Simulation summary

According to HSE06 hybrid DFT, Cd(OH)2 in Fdd2 has a theoretical smallest direct gap of 4.19 eV.

At the r2SCAN meta-GGA level, tetragonal ReFeLa$_2$N$_5$ in P4/mcc shows a density of 8.46 g/cm3, a signed distance to the hull of all other phases (positive above) of 20 meV/atom, an E$_{coh}$ of 5.81 eV per atom and a DOS(E$_F$) of 0.17 per eV per atom.

According to r2SCAN+U, monoclinic Mn$_2$O$_5$As in C2/c has a maximum spin polarization of the current over all directions of 0.0 %, a max. AM spin splitting of 0.00 eV, a mean altermagnetic band splitting of 0.000 eV and an E(lowest non-altermagnetic order) − E(lowest altermagnetic order) of -0.1 meV per magnetic atom.

According to r2SCAN meta-GGA, NaLiBa2F6 in Fm-3m has a density of 5.12 g/cm3, a signed distance to the hull of all other phases (positive above) of 44 meV/atom and an E$_{coh}$ of 4.90 eV per atom.

According to r2SCAN+U, farringtonite-type Co3(PO4)2 in P21/c has a max. atomic moment of 2.64 Bohr magnetons, a J$_s$ of 0.00 T and an energy of the lowest non-ferromagnetic order relative to the ferromagnetic state of -6 meV per magnetic atom. When it is measured, the ordered moment is 3.77 μB (single crystal, for Co, 4.2 K, single-crystal neutron diffraction).

According to r2SCAN+rVV10, tetragonal Ca$_2$Rb$_3$Br$_7$ in I4/mmm has a volume per atom of 36.9 Å3/atom.

According to r2SCAN meta-GGA, Zr5BSb3 in P63/mcm has an enthalpy of formation of -0.89 eV per atom.

According to r2SCAN meta-GGA, orthorhombic TlRh$_2$Mg in Cmmm has a theoretical band gap of 0.00 eV.

According to r2SCAN meta-GGA, tetragonal ScLiF$_4$ in I$\bar{4}$m2 has a magnetic moment per atom of 0.00 μB/atom.

According to DFT (PBE), orthorhombic NiK$_2$O$_2$ in Immm has a volume per atom of 15.3 Å3/atom. In the lab, NiK2O2 (I4/mmm) shows a volume of 20.06 Å³/atom (diffraction).

At the r2SCAN+rVV10 level, CuSeO4·H2O in P-1 shows a max. atomic moment of 0.73 Bohr magnetons, a J$_s$ of 0.00 T and an energy of the lowest non-ferromagnetic order relative to the ferromagnetic state of -5 meV per magnetic atom.

According to HSE06 hybrid DFT, BiRuI in P21/m has a theoretical band gap of 0.09 eV.

According to HSE06 hybrid DFT, rhombohedral ZrLi$_2$Cl$_6$ in R$\bar{3}$ has a theoretical band gap of 4.83 eV.

At the r2SCAN+rVV10 level, PtAg3 in R-3m shows a volume per atom of 16.2 Å3/atom.

At the r2SCAN's bands with HSE06's correction to the gap (with spin-orbit coupling) level, SrCaSn in F-43m (temperature: 300, doping: 20) shows a theoretical band gap with SOC (negative for band overlap) of 0.97 eV.

At the r2SCAN meta-GGA level, Li2ZnO2 in Pna21 shows an enthalpy of formation of -1.81 eV per atom.

According to DFT (PBE), MnP-type PdSi has a modulus of rigidity of 58 GPa and a Young's modulus (Y) of 154 GPa.

According to HSE06 hybrid DFT, tetragonal NbY$_2$SiN$_5$ in P4/nmm has a theoretical smallest direct gap of 2.35 eV and a density of 5.19 g/cm3.

According to r2SCAN+U, rhombohedral Mo$_2$MnO$_7$ in R$\bar{3}$ has a volume per atom of 19.6 Å3/atom.

At the DFT (PBEsol) level, LaPtP in P-6m2 shows a volume per atom of 20.6 Å3/atom.

At the r2SCAN meta-GGA level, orthorhombic Bi$_2$Ir in Pbcn shows a modulus of rigidity of 34 GPa and a Young's modulus (Y) of 92 GPa.

According to r2SCAN meta-GGA, hexagonal RbF in P6$_3$/mmc has a theoretical band gap of 6.28 eV. When RbF (Fm-3m) is measured, the band gap is 10.0 eV (approximate value).

At the r2SCAN meta-GGA level, hexagonal Pt$_2$Pd$_3$Co in P$\bar{6}$2m shows a density of 14.55 g/cm3, a signed distance to the hull of all other phases (positive above) of 84 meV/atom, an E$_{coh}$ of 4.74 eV per atom and a DOS(E$_F$) of 1.03 per eV per atom.

According to DFT (PBE), monoclinic TiNiLa$_2$O$_6$ in P2$_1$/c has a density of 6.45 g/cm3, a signed distance to the hull of all other phases (positive above) of 53 meV/atom and an E$_{coh}$ of 6.56 eV per atom.